ε-CoSi (4 GPa) was studied in r²SCAN, where its volume per atom equals 10.4 Å3/atom.
AlB₂Sb₃ (space group Cmcm) was studied in LDA (remark: doubtful), where its mean density of states in a window of roughly ±0.4 eV centred on EF equals 0.270 states/eV per atom.
Within r²SCAN, cubic diamond (C) (biaxially strained by -3% in the (001) plane, cell otherwise fixed) is found to have a calculated band-gap energy of 3.99 eV. When unstrained C (diamond, Fd-3m) is measured, the band gap is 5.4 eV (298 K).
Within PBE+D3(BJ), S₃SeW₂ (space group P3m1) ((0001) in-plane biaxial strain of -1%) is found to have a cell parameter a of 3.152 Å, a unit cell dimension c of 12.34 Å, a volumetric mass density of 8.488 g/cm³, an avg. NN distance rNN of 2.423 Å, a minimum distance from S to its nearest neighbors of 2.400 Å and a longest S–X distance (X = first-shell neighbor) of 2.408 Å.
GeO₂Sn (space group P4/nmm) was studied in LDA, where its calculated band-gap energy equals 0.00 eV.
Within SevenNet-0 (machine-learned potential), Ge₂Ni₃PtSi₂ (space group Pm) (+0.5% [010] uniaxial strain) is found to have a volume per atom of 13.7 Å3/atom.
Within revPBE, Co4AgCu3 (space group I4/mmm) (+2.4% uniaxial strain along [001]) is found to have a calculated band-gap energy of 0.00 eV.
HfMo₂N₆Ti₂Zr (space group Pm) ((001) in-plane biaxial strain of +2%) was studied in r²SCAN, where its longest Zr–X distance (X = first-shell neighbor) equals 2.267 Å and its perpendicular strain ε⊥ along the (001) normal equals -1.694 %.
S₂Ti (space group P3̄m1) was studied in LDA, where its mean density of states in a window of roughly ±0.2 eV centred on EF equals 0.211 states/eV per atom and its average electron speed at the Fermi level equals 3.950 10⁵ m/s.
Within PET-OMAD-S (machine-learned potential), PbZn₅ (space group R32) is found to have a c11 of 84.70 GPa, a c12 of 80.16 GPa, a c13 of 44.40 GPa, a c33 of 68.58 GPa and a c44 of 20.55 GPa.
Within PBE, AuCu5Cl6 (space group P3m1) (remark: doubtful: the gap is so narrow that the bands may be crossed or inverted) is found to have a calculated band-gap energy of 0.14 eV.
Within PBE, AsGa₇P₆ (space group R3m) is found to have an E_form of -0.41 eV per atom.
Within PBEsol, BIn₂Sb₃ (space group P3̄m1) is found to have an E_form of 0.34 eV per atom.
LiNbO₃ (space group P4mm) was studied in revPBE (remark: doubtful: it relaxed to a cell whose proportions differ from the given one's by over 8%), where its volume per atom equals 13.5 Å3/atom. In experiments on LiNbO3 (R3c), the volume is 10.62 Å³/atom (300 K, diffraction).
Ni3Si (space group Pm-3m) was studied in GFN1-xTB (tight binding), where its volume per atom equals 12.7 Å3/atom.
MgZrF6 (space group Fm-3m) (at 20 GPa) was studied in PBE, where its lowest Γ-point phonon frequency excluding acoustic modes (imaginary reported as negative) equals -151.2 cm^-1 and its direction-averaged optical dielectric constant equals 2.068.
Within LAK, NaAuSe (space group P4/nmm) (remark: doubtful: the cell isn't fully relaxed) is found to have a volume per atom of 22.4 Å3/atom.
CsI₃Pb (space group Pm3̄m) was studied in PBEsol, where its calculated band-gap energy equals 1.19 eV.
Al₇CoPt₄ (space group P2/m) (4 GPa) was studied in PBEsol, where its mean density of states in a window of roughly ±0.4 eV centred on EF equals 0.448 states/eV per atom.
B₄MnV (space group Pmmm) ((100) in-plane biaxial strain of -2.4%) was studied in PBE, where its volume per atom equals 7.5 Å3/atom.
Within TPSS, AsClCrLi (space group P3m1) (remark: doubtful: it includes the strain energy of another functional's geometry) is found to have an E_form of -0.71 eV per atom.
LiC (space group Immm) (+3% uniaxial strain along [001]) was studied in GW (G₀W₀@PBE), where its calculated Eg^dir equals 5.514 eV.
cubic AlBiO₃ (10 GPa) was studied in r2SCAN+SOC, where its CBM effective mass equals 0.22 m0.
Within CHGNet 0.3.0 (machine-learned potential), MnO₆Sr₂Ti (space group P4/mmm) (remark: not the ground state) is found to have a c44 of 78.62 GPa, a Poisson's ratio from the Hill-averaged bulk and shear moduli of 0.271, a longitudinal acoustic velocity (polycrystalline average) of 6.690 km s⁻¹, a vt (polycrystal) of 3.751 km s⁻¹ and a Debye temperature from elastic constants of 543.4 K.
Within r²SCAN, vysotskite (PdS) (3 GPa) is found to have a cell parameter a of 6.421 Å, a unit cell dimension c of 6.591 Å, a volumetric mass density of 6.769 g/cm³, an avg. NN distance rNN of 2.321 Å, a minimum distance from S to its nearest neighbors of 2.315 Å and a longest S–X distance (X = first-shell neighbor) of 2.347 Å. Experiment gives PdS (P42/m) at ambient pressure a density of 6.6 g/cm³ (298 K). Experiment gives PdS (PdS type, P42/m) at ambient pressure a = 6.44, c = 6.64 Å.
Within PBE, Ag₂AuIn₃Sn₂ (space group Pm) is found to have a volume per atom of 24.5 Å3/atom.
Mn3IrAl3Sn (space group P-6m2) was studied in MACE-MPA-0 (machine-learned potential), where its G_VRH equals 45.11 GPa, its E_Hill equals 118.0 GPa, its c11 equals 180.7 GPa, its c12 equals 67.40 GPa, its c13 equals 63.38 GPa and its c33 equals 169.9 GPa.
HfPtSe₄ (space group P2/m) (+1.5% [001] uniaxial strain) was studied in HSE03, where its calculated band-gap energy equals 0.40 eV.
Within r2SCAN+D3(BJ), Ag₃Al₄Cu₃La₂ (space group Amm2) (remark: doubtful: it includes the strain energy of another functional's geometry) is found to have an E_form of -0.34 eV per atom.
BaZn2PAs (space group P4mm) was studied in r²SCAN, where its E_form equals -0.71 eV per atom.
Cd₄SeTe₃ (space group P4̄3m) was studied in PBEsol, where its volumetric mass density equals 5.793 g/cm³, its avg. NN distance rNN equals 2.721 Å, its cell parameter a equals 6.393 Å and its mean distance between the cadmium site and the 4 closest atoms equals 2.769 Å.
Within PBEsol, a sheet of Te₂W is found to have a cell parameter a of 3.496 Å, an avg. NN distance rNN of 2.713 Å, a geometric thickness (center to center of the outermost atoms) of 3.626 Å, a minimum distance from Te to its nearest neighbors of 2.713 Å and a longest Te–X distance (X = first-shell neighbor) of 2.713 Å.